## BaSrZr2O6 (P4/mmm), -1.5% biaxial strain in the (001) plane
GGA-PBEsol results
average volume per atom: 14.0 Å³ per atom

## theta-tantalum mononitride
GGA-PBE results
remark: without LO-TO splitting
ω_max(Γ): 528 cm^-1

## InGa3S4 (P3m1, #156)
DFT-LDA results
hole effective mass (harmonic mean over directions): 0.321 m_0

## Mo4S3Se5 (P3m1)
rev-vdW-DF2 results
average volume per atom: 19.9 Å³ per atom

## MgSnP2 (P3m1, #156)
revPBE results
ΔH_f: -0.24 eV atom⁻¹

## zinc-blende cuprous iodide, (111)-plane biaxial strain: +2%
rSCAN results
CBM effective mass: 0.18 m_0
lab value: unstrained CuI (F-43m): electron mass 0.3 m_e (quoted handbook value)

## CdZnCl4, 2D slab
PET-OMat-S (machine-learned potential) results
ΔH_f: -1.26 eV atom⁻¹

## CdZnSn2O6 (R3, #146), R3 ordering, 54% unlike pairs
GGA-PBEsol results
B_0: 130 GPa

## Pb2SeTe (P3m1), on the lattice of Hg2SeTe
PET-OMat-S (machine-learned potential) results
remark: without LO-TO splitting
ω_max(Γ): 131 cm^-1

## Ti2Sn3S5Se5 (P3m1, #156)
RPBE results
remark: doubtful: it includes the strain energy of another functional's geometry
ΔH_f: -0.58 eV atom⁻¹

## CdIn2Se4 (I-42m), at 3 GPa
B3LYP results
theoretical band-gap energy: 1.84 eV
lab value: CdIn2Se4 (α, P-42m) at ambient pressure: band gap 1.55 eV (indirect, photoconductivity)

## tantalum heminitride (I41/amd, #141)
PW91 results
DOS near E_F (about ±0.2 eV): 0.391 states/eV per atom

## HfSnS2Se2 (P3m1, #156), (0001)-plane biaxial strain: -2.4%
DFT-LDA results
average volume per atom: 22.0 Å³ per atom

## 1T-hafnium(IV) selenide (P-3m1, #164)
r²SCAN+rVV10 results
average volume per atom: 25.2 Å³ per atom

## Sc2InGaS6 (Cm)
GGA-PBEsol results
average first-shell bond length around the S site: 2.610 Å

## Ga4TeSeS2 (P3m1, #156)
PET-OMat-S+D3(BJ) (machine-learned potential) results
ΔH_f: -0.53 eV atom⁻¹